Calculated properties

According to DFT (LDA), N replacing O (N_O) (site 1 of 8) in ordered Hf0.25Zr0.25Ti0.5O2 [Pm, no. 6] (6.25% N-doped) has a lattice parameter a of 6.178 Å, a b of 3.850 Å, a c-axis lattice parameter of 9.154 Å, a ⟨d⟩ from the doped site to its 3 NNs of 2.049 Å and an atomic volume change ΔΩ/Ω0 of 1.113 %.
At the DFT (PBE) level, Sn replacing In (Sn_In) in Au3AgIn [P3m1, no. 156] (site fraction 1/6) shows a lattice parameter a of 4.602 Å, a c-axis lattice parameter of 5.737 Å, a ⟨d⟩ from the doped site to its 11 NNs of 3.111 Å and an atomic volume change ΔΩ/Ω0 of 0.036 %.
At the DFT (PBEsol) level, ordered Ge0.25Si0.75C [P3m1, no. 156] shows a lattice parameter a of 3.115 Å and a c-axis lattice parameter of 10.20 Å.
According to DFT (PBEsol), ordered LiIn0.5Al0.5S2 [I-4, no. 82] has a lattice parameter a of 5.611 Å and a c-axis lattice parameter of 10.64 Å.
According to DFT (PBEsol), As replacing S (As_S) (site 3 of 6) in 18R-ZnS [R3m, no. 160] (16.7% As-doped) has a lattice parameter a of 3.769 Å, a c-axis lattice parameter of 57.39 Å, a ⟨d⟩ from the doped site to its 4 NNs of 2.449 Å and an atomic volume change ΔΩ/Ω0 of 1.933 %.
According to DFT (r2SCAN), P replacing Ge (P_Ge) in half-Heusler LiAlGe (site fraction 1/16) has a lattice parameter a of 5.945 Å, a ⟨d⟩ from the doped site to its 8 NNs of 2.577 Å and an atomic volume change ΔΩ/Ω0 of -0.791 %.
According to DFT (PBEsol), Mg replacing Li (Mg_Li) (12-fold site) in Li4CaN2 [I41/amd, no. 141] (12.5% Mg-doped) has a lattice parameter a of 3.795 Å, a c-axis lattice parameter of 25.70 Å, a ⟨d⟩ from the doped site to its 2 NNs of 1.949 Å and an atomic volume change ΔΩ/Ω0 of 4.661 %.
According to DFT (PBE), Rh3Co2Al5 [C2/m, no. 12] has a lattice parameter a of 12.50 Å, a b of 4.168 Å, a c-axis lattice parameter of 5.117 Å, a mass density of 7.272 g/cm³, a mean nearest-neighbor separation of 2.513 Å and a lattice angle β of the conventional cell of 105.9 deg.
At the DFT (PBEsol) level, LiFeO2 [R-3m, no. 166] shows a lattice parameter a of 2.797 Å, a c-axis lattice parameter of 14.03 Å, a mass density of 4.968 g/cm³, a mean nearest-neighbor separation of 1.959 Å and a shortest nearest-neighbor distance of 1.921 Å. In experiments on LiFeO2 (cubic, Fm-3m), the density is 4.368 g/cm³ (single crystal).
According to DFT (PBE), a substitutional Ta impurity (Ta_Mo) in Mo [Im-3m, no. 229] (3.12% Ta-doped) has a lattice parameter a of 3.163 Å, a ⟨d⟩ from the doped site to its 8 NNs of 2.762 Å and an atomic volume change ΔΩ/Ω0 of 0.492 %.
According to DFT (r2SCAN), TaBGe2 [P3m1, no. 156] has a lattice parameter a of 3.780 Å and a c-axis lattice parameter of 5.532 Å.
According to DFT (PBE), I replacing Te (I_Te) (site 1 of 2) in Cd6S3SeTe2 [P3m1, no. 156] (site fraction 1/6) has a lattice parameter a of 4.390 Å, a c-axis lattice parameter of 21.61 Å, a ⟨d⟩ from the doped site to its 4 NNs of 3.075 Å and an atomic volume change ΔΩ/Ω0 of 1.388 %.
At the DFT (PBE) level, Se substituting for As (site 4 of 6) in In5GaAs6 [Pm] (16.7% Se) shows a lattice parameter a of 7.575 Å, a b of 4.384 Å, a c-axis lattice parameter of 10.67 Å, a ⟨d⟩ from the doped site to its 4 NNs of 2.776 Å and an atomic volume change ΔΩ/Ω0 of 3.051 %.
According to DFT (r2SCAN), Al substituting for Pb in Mg2Pb [Fm-3m] (25% Al) has a lattice parameter a of 6.780 Å, a ⟨d⟩ from the doped site to its 8 NNs of 2.859 Å and an atomic volume change ΔΩ/Ω0 of -1.902 %.
At the rev-vdW-DF2 level, PbZrS3 [Cm] shows a lattice parameter a of 6.473 Å, a b of 3.738 Å, a c-axis lattice parameter of 10.42 Å, a mass density of 5.316 g/cm³, a mean nearest-neighbor separation of 2.613 Å and an average distance between S and its 3 nearest neighbours of 2.613 Å.
At the DFT (PBE) level, Ge2Sn [P3m1, no. 156] shows a lattice parameter a of 4.265 Å and a c-axis lattice parameter of 21.23 Å.
At the DFT (PBE) level, ordered Mg2Si0.5Ge0.5 [R-3m, no. 166] (+1.6% biaxial epitaxial strain on (0001), i.e. {111} referred to the cubic parent cell) shows a lattice parameter a of 4.590 Å and a c-axis lattice parameter of 21.96 Å.
At the DFT (PBE) level, cubic Laves phase ScFe2 shows a lattice parameter a of 6.972 Å. Experimentally, it has a = 7.039 Å (diffraction).
At the DFT (PBE) level, ordered Si0.5Ge0.25Sn0.25 [P-4m2, no. 115] shows a lattice parameter a of 4.125 Å and a c-axis lattice parameter of 5.852 Å.
At the DFT (PBE) level, ordered Ga0.75Al0.25As [Pm, no. 6] shows a lattice parameter a of 6.685 Å, a b of 4.066 Å and a c-axis lattice parameter of 7.028 Å.
According to DFT (PBEsol), Mn replacing Ru (Mn_Ru) (site 6 of 7) in Ru7Ir3 [P3m1, no. 156] (4.76% Mn-doped) has a lattice parameter a of 2.697 Å, a c-axis lattice parameter of 21.37 Å, a ⟨d⟩ from the doped site to its 12 NNs of 2.637 Å and an atomic volume change ΔΩ/Ω0 of -0.622 %.
At the DFT (PBE) level, As replacing S (As_S) in BaS2 [C2/c, no. 15] (25% As-doped) shows a lattice parameter a of 9.209 Å, a b of 4.889 Å, a c-axis lattice parameter of 9.324 Å, an average nearest-neighbor distance at the doped site of 2.269 Å and an atomic volume change ΔΩ/Ω0 of 4.376 %.
According to DFT (PBEsol), Au replacing Ni (Au_Ni) (site 1 of 2) in CoNi3Si8 [Cmmm, no. 65] (site fraction 1/6) has a lattice parameter a of 7.654 Å, a b of 10.97 Å, a c-axis lattice parameter of 3.825 Å, a ⟨d⟩ from the doped site to its 8 NNs of 2.491 Å and an atomic volume change ΔΩ/Ω0 of 4.689 %.
At the DFT (PBEsol) level, NaSbSeTe [R3m] shows a lattice parameter a of 4.219 Å, a c-axis lattice parameter of 21.79 Å, a mass density of 5.210 g/cm³, a mean nearest-neighbor separation of 2.953 Å and a shortest nearest-neighbor distance of 2.900 Å.
At the DFT (PBEsol) level, CrCo2Al [Fm-3m] shows a lattice parameter a of 5.650 Å, a mass density of 7.250 g/cm³, a mean nearest-neighbor separation of 2.446 Å and a shortest nearest-neighbor distance of 2.446 Å. In experiments on it, a = 5.727 Å (L2_1, polycrystal, annealed 1100 K, 24 h).
According to DFT (PBE), Mg replacing Bi (Mg_Bi) in BiRuO3 [R3c, no. 161] (site fraction 1/6) has a lattice parameter a of 5.670 Å, a c-axis lattice parameter of 13.22 Å, a ⟨d⟩ from the doped site to its 6 NNs of 2.214 Å and an atomic volume change ΔΩ/Ω0 of -0.694 %.
At the rev-vdW-DF2 level, As replacing Se (As_Se) (site 2 of 4) in ordered W0.5Mo0.5Se2 [P-3m1, no. 164] (4.17% As-doped) shows a lattice parameter a of 3.307 Å, a c-axis lattice parameter of 25.91 Å, a ⟨d⟩ from the doped site to its 3 NNs of 2.545 Å and an atomic volume change ΔΩ/Ω0 of -0.480 %.
At the DFT (PBE) level, Mg14SiBi [Amm2, no. 38] shows a lattice parameter a of 10.22 Å, a b of 6.487 Å and a c-axis lattice parameter of 10.97 Å.
At the DFT (PBEsol) level, delta-CsPbI3 [Pnma] shows a lattice parameter a of 10.43 Å, a b of 4.763 Å, a c-axis lattice parameter of 17.64 Å, a mass density of 5.462 g/cm³, a mean nearest-neighbor separation of 3.294 Å and a shortest nearest-neighbor distance of 3.079 Å. In the lab, it shows a = 10.434, b = 4.79, c = 17.761 Å (293 K, diffraction, on the paper's own axes).
According to DFT (PBEsol), stishovite (SiO2) [P42/mnm] (under +1.5% of biaxial strain in the (001) plane) has a lattice parameter a of 4.257 Å and a c-axis lattice parameter of 2.664 Å. Experiment gives unstrained SiO2 (P42/mnm) a = 4.179, c = 2.665 Å (powder).
According to DFT (PBE), Ti substituting for In in Y2ScInN4 [I-4m2] (1 in 4) has a lattice parameter a of 4.785 Å, a c-axis lattice parameter of 9.342 Å, a ⟨d⟩ from the doped site to its 6 NNs of 2.227 Å and an atomic volume change ΔΩ/Ω0 of -1.639 %.
At the PBE+D3(BJ) level, In4Ga12Te4SbSe11 [P3m1, no. 156] shows a lattice parameter a of 7.912 Å and a c-axis lattice parameter of 15.91 Å.